Computed values

Ti2Nb2CN3 (space group P4/mmm), (110) surface, 8.6 Å film; HISS; density of states within about 0.2 eV of the Fermi level: 0.293 states/eV per atom
Ge5Si (space group P21/m), (010) surface, 8.0 Å film, hydrogen-capped; SCAN (remark: doubtful: it includes the strain energy of another functional's geometry); surface energy relative to the bulk and H2 molecules: 0.323 J/m²
SrMoO₄ (strontium molybdate(VI)) (space group P2₁/c); r2SCAN; volume: 15.5 Å³/atom; vs lab value: SrMoO4 (I41/a): volume = 14.64 Å³/atom (298 K, diffraction)
LiAs (space group P21/c), (100) surface, 10.2 Å film; LDA; theoretical band gap: 0.64 eV
IrBiP (space group P21/c), (001) surface, 8.8 Å film; vdW-DF3-opt1 (remark: doubtful: it includes the strain energy of another functional's geometry); surface energy: 1.29 J/m2
VSnO2 (space group R-3m); PBEsol; density of states within about 0.4 eV of the Fermi level: 0.701 states/eV per atom; spin polarisation near the Fermi level: 83.69 %; largest spin moment on one atom: 1.529 μB
Ru₅TaTi₄ (space group P4/mmm); MACE-MPA-0 (machine-learned potential); bulk modulus: 229 GPa
HgO₂Sr (space group R3̄m), Hg_{Sr}×, relative to the pure elements, supercell of 28 atoms; HSE06 (remark: doubtful: it includes the strain energy of another functional's geometry); defect formation energy: 6.21 eV